wurtzite HgS, initial structure: wurtzite
functional: DFT-PBEsol
volume: 25.5 Å³ per atom
lab value: HgS (F-43m): volume = 25.05 Å³/atom (diffraction)

ScAlB₂N₄ [P3m1]
functional: DFT-r2SCAN
volume: 9.1 Å³ per atom

Sc₅InAlN₇ [Cm], -0.8% isotropic strain within the (001) plane
functional: PET-OMat-S (machine-learned potential)
volume: 11.2 Å³ per atom

Ge3SiO8 [Immm], -3.6% uniaxial strain along [100]
functional: DFT (LDA)
volume: 8.7 Å³ per atom

In2GaAlSe6 [P-6m2]
functional: PET-OMAD-S (machine-learned potential)
volume: 24.3 Å³ per atom

Ga₄P₃N [Cm], -1.2% isotropic strain within the (010) plane
functional: SevenNet-l3i5 (machine-learned potential)
volume: 18.2 Å³ per atom

ordered Hg₀.₅Zn₀.₅Te [R3m], +1.2% isotropic strain within the (0001) plane
functional: DFT-PBEsol
volume: 31.7 Å³ per atom

B₅AlN₄P₂ [Cm]
functional: PET-OMat-S (machine-learned potential)
volume: 10.8 Å³ per atom

ZrSnO₄ [C2]
functional: MACE-MPA-0+D3(BJ) (machine-learned potential)
volume: 23.1 Å³ per atom

GaVC2 [P3m1], +3.6% biaxial strain in the (0001) plane
functional: PET-MAD-S 1.6 (machine-learned potential)
volume: 12.4 Å³ per atom

ordered Sc₀.₅In₀.₅N [Cm]
functional: MACE-MPA-0 (machine-learned potential)
volume: 15.3 Å³ per atom

ScNbNi₂ [Pm], +1.5% strain applied along the [001] axis
functional: DFT-PBE
volume: 15.4 Å³ per atom

CaLaSn₂O₆ [R32]
functional: DFT (LDA)
volume: 13.4 Å³ per atom

ordered K₀.₅Li₀.₅S [P3m1]
functional: PET-OMat-S (machine-learned potential)
volume: 24.7 Å³ per atom

wurtzite AlN [P63mc], +0.75% biaxial strain in the (0001) plane
functional: MEAM (force field)
volume: 10.5 Å³ per atom
lab value: unstrained AlN (P63mc): volume = 10.43 Å³/atom (diffraction)

ordered AuCl₀.₅Br₀.₅ [P3m1]
functional: PET-OMat-S (machine-learned potential)
volume: 27.6 Å³ per atom